[the study of adsorption in HSE06+D4 (starting from r2SCAN's structures)] MgZnSe2(010) slab in Pmn21: CO adsorption energy (HSE06+D4) = -0.37 eV
[r2SCAN+rVV10] Cs4Au(221) slab in Cmmm: γ_surf = 0.1 J/m²
[r2SCAN meta-GGA] CuGe15Te8Se8 in P1: formation energy from the elements = -0.1 eV/atom
[r2SCAN meta-GGA] ScAlN2 in Pna21: volume per atom = 12 A^3/atom
[r2SCAN+rVV10] B6As in R-3m: shear modulus of elasticity = 184 GPa, modulus of elasticity = 419 GPa
[RPBE] MoNiP2(10-13) slab in P63/mmc: ΔE_O (RPBE) = -0.15 eV, ΔE_N (RPBE) = -0.13 eV, ΔE_N* − ΔE_O* (RPBE) = 0.02 eV
[r2SCAN meta-GGA] Li3NiGa in R3m: formation energy from the elements = -0.2 eV/atom
[an optimally tuned hybrid with spin-orbit coupling] Ag2InGaTe2Se2 in C2: calculated bandgap energy = 1.2 eV
[r2SCAN meta-GGA] Sr2CaMoO6 in P21/c: volume per atom = 14 A^3/atom; vs observed: volume = 13.79 Å³/atom (diffraction)
[the study of adsorption in HSE06+D4 (starting from r2SCAN's structures)] delafossite AgAlO2 in R-3m, (01-12) surface (remark: at this coverage): energy of adsorption of hydrogen from D4-corrected HSE06 = 0.641 eV
[r2SCAN, against HSE06's band edges] MgV2O6 in C2/m, Cu on Mg's site: position of the defect's donor level below E_CBM = 3.08 eV, acceptor level position above Ev = 2.86 eV, depth of the deepest CTL from the closest band edge = 1.36 eV, defect PL peak position = 2.34 eV, classical capture barrier = 2.63 eV
[r2SCAN meta-GGA] Rb2Al2Sb2O7 in P-3m1: formation energy from the elements = -2.3 eV/atom